When a (010) slab of CrB-type YbSi is calculated with r2SCAN+rVV10, the workfunction is 2.42 eV.
When LaYAl₂O₆ (P2₁/c) is calculated with r2SCAN, the V/N is 10.6 A^3/atom.
We ran r2SCAN+rVV10 on Hf₂Pb (I4/mmm) and found that its net spin moment is 0.00 μB per atom.
We ran r2SCAN+rVV10 on a (111) slab of LiSc₂Ru (Fm3̄m) and found that its surface formation energy is 1.42 J m⁻².
We ran r2SCAN on BaBe₂Si₂O₇ (Pmn2₁) and found that its D_calc is 4.01 g/cm3, its energy relative to competing phases is -39 meV/atom and its cohesion energy is 6.40 eV/atom. Experimentally, BaBe2Si2O7 (barylite, Pna21) has a density of 4.046 g/cm³.
When LaThNi4 (P4/nmm) is calculated with PBEsol, the net spin moment is 0.00 μB per atom.
When zavaritskite (BiOF) is calculated with r2SCAN+rVV10, the V/N is 14.3 A^3/atom. As measured, BiOF (P4/nmm) has a volume of 14.57 Å³/atom (diffraction).
When ZnO doped to 10^15.3 cm⁻³ with sodium, grown at 1000 °C in 10^0 bar of hydrogen with the anion chemical potential a fraction 0.8 of the way from the anion-poor to the anion-rich limit, and subsequently annealed at 900 °C is calculated with r2SCAN (remark: hydrogen from H2 or its compound with the anion, whichever gives it the lower chemical potential), the EF (T = 300 K) is 0.280 eV, the acceptor energy level is 0.234 eV and the log10 of the solubility limit in cm⁻³ is 19.99.
When TiMoB₄ (Immm) is calculated with r2SCAN, the D_calc is 6.04 g/cm3, the energy relative to competing phases is 42 meV/atom, the cohesion energy is 6.57 eV/atom and the D(EF) is 0.30 per eV per atom.
When L12 LaPd3 (Pm-3m) is calculated with r2SCAN, the formation energy per atom is -0.82 eV/atom.
We ran r2SCAN on K3Bi4Te8 (R-3m) and found that its formation energy per atom is -0.55 eV/atom.
We ran HSE06 on β-ZrNBr and found that its calculated minimum direct band gap is 3.05 eV.